Simulation summary

At the MS-B86bl level, cubic rhenium trioxide (No. 221) (under uniaxial strain of +0.5% in the [111] direction) shows a computed Eg of 0.00 eV. When unstrained ReO3 (Pm-3m) is measured, the band gap is 0 eV (a metal, no gap).

At the OFR2 level, BaCu4As2 (No. 65) (pressure: 15 GPa) shows a computed Eg of 0.00 eV.

According to HSE06 hybrid DFT, Ga9NAs8 (No. 157) (ε_biax = +0.8% in the (10-10) plane) has a computed Eg of 0.28 eV.

At the HISS+SOC level, CaRh2GaSi (I4mm) (at 5 GPa) shows a computed Eg of 0.00 eV.

According to PBEsol+U, Zr3TiO (No. 221) has a computed Eg of 0.00 eV.

According to HSE03+SOC, BaPtCuGe2 (No. 119) has a computed Eg of 0.00 eV.

According to r2SCAN meta-GGA, manganese niobate (No. 12) has a computed Eg of 1.74 eV.

At the HSE06 hybrid DFT level, CaTiN2 (R-3m) shows a computed Eg of 0.86 eV.

According to PBEsol0, ordered Mg0.25Zn0.75S (No. 115) has a computed Eg of 4.10 eV. Experiment gives Mg0.25Zn0.75S (alloy, P63mc) a band gap of 3.95 eV (film, 300 K, optical transmission).

At the HSE06 hybrid DFT level, ZrSi3C4 (No. 115) shows a computed Eg of 1.34 eV.

At the PBEsol+D3(BJ) level, CsTlSe (No. 129) shows a computed Eg of 0.94 eV.

At the LAK level, B2NP (I-42d) (at 3 GPa) shows a computed Eg of 3.02 eV.

According to optB86b-vdW, spinel nickel germanate (ε_biax = -1% in the (001) plane) has a computed Eg of 0.68 eV.

According to HSE06 hybrid DFT, K2SrSnTe4 (No. 121) (under uniaxial strain of -1.5% in the [100] direction) has a computed Eg of 1.70 eV.

At the HISS+SOC level, ordered RbCuS0.5Se0.5 (No. 38) (in the unit cell of Cs2Cu2SSe) shows a computed Eg of 2.90 eV.

According to HSE06 hybrid DFT, GeCu (No. 194) has a computed Eg of 0.00 eV.